DFT results

In experiments on SiC (P63mc), the volume is 10.34 Å³/atom (diffraction). With WC, we obtain for 2H-carborundum (P63mc) (started as wurtzite) a volume per atom of 10.5 A^3/atom.

With PBE+D3(BJ), we obtain for MgSiPAs (R3m) (-3% biaxial strain in the (0001) plane) a volume per atom of 21.2 A^3/atom.

Calculations on tetragonal Pb2ZrRuO6 (P4mm) with RPBE yield a volume per atom of 14.0 A^3/atom.

As measured, CrSi2 (P6422) at ambient pressure has a volume of 12.02 Å³/atom (diffraction). Calculations on C40 chromium disilicide (P6222) (at 3 GPa) with optB88-vdW yield a volume per atom of 11.8 A^3/atom.

Experiment gives V3Au (Pm-3m) a volume of 15.57 Å³/atom (diffraction). With DFT (PBEsol), we obtain for A15 V3Au (Pm-3n) a volume per atom of 14.0 A^3/atom.

With GFN1-xTB (tight binding), we obtain for monoclinic ordered Al0.5Ga0.5As (Pm) a volume per atom of 22.8 A^3/atom.

Calculations on rhombohedral HfWC2 (R-3m) (+2.4% biaxial strain in the (11-20) plane) with r2SCAN meta-GGA yield a volume per atom of 11.6 A^3/atom.

Measurements on unstrained AuCu3 (Pm-3m) find a volume of 13.08 Å³/atom (diffraction). With DFT-LDA, we obtain for L12 AuCu3 (Pm-3m) (+3% uniaxial strain along [001]) a volume per atom of 12.4 A^3/atom.

With DFT (PBEsol), we obtain for orthorhombic LuCrGe2 (Cmcm) a volume per atom of 18.4 A^3/atom.

With SevenNet-0 (machine-learned potential), we obtain for orthorhombic HfNbTi2O8 (Pmmm) (+1% biaxial strain in the (001) plane) a volume per atom of 11.8 A^3/atom.

With vdW-DF-C09, we obtain for rhombohedral ordered AlP0.6As0.4 (R3m) a volume per atom of 21.8 A^3/atom.

Calculations on orthorhombic ordered ZrSi0.5Ge0.5 (Pmn21) with PET-OMat-S (machine-learned potential) yield a volume per atom of 18.4 A^3/atom.

In the lab, SbO2 (Pna21) shows a volume of 12.83 Å³/atom (diffraction). With DFT (PBE), we obtain for cervantite (antimony dioxide) a volume per atom of 14.0 A^3/atom.

With DFT-LDA, we obtain for Pt2Pd2GeSi3 (Pm) a volume per atom of 14.8 A^3/atom.

With DFT (PBE), we obtain for Fe5NiO8 (R-3m) (remark: not the ground state; doubtful) a volume per atom of 9.9 A^3/atom.

Calculations on orthorhombic ordered Sn0.125Si0.375Ge0.5 (Amm2) (-2% biaxial strain in the (001) plane) with DFT (PBE) yield a volume per atom of 23.2 A^3/atom.

With DFT (PBEsol), we obtain for CdZnSe2 (P3m1) a volume per atom of 25.1 A^3/atom.

With DFT (PBEsol), we obtain for tetragonal Sr2TiNbO6 (P4/mmm) a volume per atom of 12.4 A^3/atom.

Measurements on AgNiO2 (R-3m) find a volume of 11.45 Å³/atom (diffraction). With DFT-LDA, we obtain for 2H-silver nickel oxide (P63/mmc) a volume per atom of 10.7 A^3/atom.

With PET-OMAD-S (machine-learned potential), we obtain for tetragonal RuNiGaAl (P4mm) a volume per atom of 12.6 A^3/atom.

In experiments on NaBr (Fm-3m), the volume is 26.65 Å³/atom (305 K, diffraction). With DFT (PBE), we obtain for hexagonal sodium bromide (P63/mmc) (started as wurtzite) a volume per atom of 33.3 A^3/atom.

With PET-MAD-S 1.6 (machine-learned potential), we obtain for PbSbAsO6 (P312) a volume per atom of 13.8 A^3/atom.

With PET-OMat-S (machine-learned potential), we obtain for rhombohedral Fe3Sn2 (R-3m) a volume per atom of 16.3 A^3/atom.

With PET-OMat-S (machine-learned potential), we obtain for trigonal TiCoAl (P3m1) a volume per atom of 14.2 A^3/atom.

With PBE+U, we obtain for orthorhombic Mg2VCr2O8 (Cmce) a volume per atom of 11.2 A^3/atom.

Calculations on monoclinic AsSb3SeTe5 (Cm) with PBE+D3(BJ) yield a volume per atom of 29.2 A^3/atom.

With DFT (PBE), we obtain for rhombohedral Ru2Cu5Al5 (R3) (-2% biaxial strain in the (0001) plane) a volume per atom of 13.3 A^3/atom.

Experimentally, WS2 (P63/mmc) has a volume of 17.68 Å³/atom (diffraction). Calculations on 2H-tungsten(IV) sulfide with DFT-LDA yield a volume per atom of 17.1 A^3/atom.

Calculations on monoclinic GeSiN2O (Cm) (-1% biaxial strain in the (001) plane) with CHGNet 0.3.0+D3(BJ) (machine-learned potential) yield a volume per atom of 12.4 A^3/atom.

With DFT-LDA, we obtain for SnGe3S4 (Cm) a volume per atom of 20.2 A^3/atom.

When InN (P63mc) is measured, the volume is 15.39 Å³/atom (diffraction). With PBEsol+D3(BJ), we obtain for hexagonal indium mononitride a volume per atom of 15.1 A^3/atom.

Measurements on Mo5Si3 (I4/mcm) find a volume of 14.17 Å³/atom (diffraction). With MACE-MPA-0 (machine-learned potential), we obtain for hexagonal pentamolybdenum trisilicide (P63/mcm) a volume per atom of 14.5 A^3/atom.